DFT results

r²SCAN+D4 gives Ag2H6As2IBr in Pm a mean atomic volume of 18.5 Å3/atom.
AM05 predicts that SrCaSe4 in C2 has a mean atomic volume of 27.0 Å3/atom.
r²SCAN+SOC predicts that MgLaCuP2 in P3m1 (-2.4% biaxial strain in the (11-20) plane) has a mean atomic volume of 20.0 Å3/atom.
r²SCAN+SOC predicts that Ga5N2As3 in R3m has a mean atomic volume of 18.0 Å3/atom.
vdW-DF3-opt1 gives Ir2SeSF2 in Pm a mean atomic volume of 16.5 Å3/atom.
AM05 predicts that Nb4TaMo3 in P4/mmm has a mean atomic volume of 16.5 Å3/atom.
SevenNet-l3i5 (machine-learned potential) gives Cs2SrCdBi2 in P-4m2 a mean atomic volume of 44.7 Å3/atom.
MACE-MPA-0 (machine-learned potential) predicts that RuAl4 in P-6m2 has a mean atomic volume of 15.5 Å3/atom.
PBEsol gives ordered Mg0.6Zn0.4Se in I-4m2 (+3% uniaxial deformation along [110]) a mean atomic volume of 24.7 Å3/atom.
r²SCAN+D3(BJ) predicts that ordered Sr0.5Ca0.5S in P4/mmm (biaxial ε_∥ = +1.5%, (001) plane) has a mean atomic volume of 25.7 Å3/atom.
r²SCAN+D3(BJ)-ATM gives Al3PSb2 in P3m1 a mean atomic volume of 26.0 Å3/atom.
Stillinger-Weber (force field) predicts that CdZn2SSe2 in Cm (+3% uniaxial deformation along [100]) has a mean atomic volume of 23.7 Å3/atom.
HSE06 gives Rh3Ag2Sb in P-3m1 a mean atomic volume of 15.7 Å3/atom.
Experiment gives unstrained Mg3Sb2 (P-3m1) a volume of 26.18 Å³/atom (diffraction). PBEsol+D3 predicts that anti-La2O3-type Mg3Sb2 (+1% uniaxial deformation along [0001]) has a mean atomic volume of 25.2 Å3/atom.
HISS predicts that V2TaMoSi4 in Pmm2 has a mean atomic volume of 13.8 Å3/atom.
SevenNet-l3i5 (machine-learned potential) gives ZrV4W in F-43m (P = 3 GPa) a mean atomic volume of 15.2 Å3/atom.
HSE06 gives ZnY3N in Pm-3m a mean atomic volume of 21.8 Å3/atom.
PBEsol predicts that B2PSb in R3m (biaxial ε_∥ = +3%, (11-20) plane) has a mean atomic volume of 15.4 Å3/atom.
PBEsol predicts that ordered CdS0.4Se0.4Te0.2 in R3m has a mean atomic volume of 22.1 Å3/atom.
PBEsol predicts that ordered Mg0.4Zn0.6S0.2Se0.8 in Cm has a mean atomic volume of 23.1 Å3/atom.
PET-OMat-S (machine-learned potential) predicts that WTi2O6 in C2 has a mean atomic volume of 21.7 Å3/atom.
In experiments on ScCuS2 (P3m1), the volume is 18.40 Å³/atom (diffraction). optB88-vdW predicts that ScCuS2 in P3m1 has a mean atomic volume of 18.4 Å3/atom.
Experiment gives Ti3C2Si (P63/mmc) a volume of 11.96 Å³/atom (diffraction). SevenNet-0 (machine-learned potential) predicts that Ti3C2Si in P63/mmc has a mean atomic volume of 12.1 Å3/atom.
PET-OMat-S (machine-learned potential) gives Ti2FeCoAl8 in I4/mmm a mean atomic volume of 14.5 Å3/atom.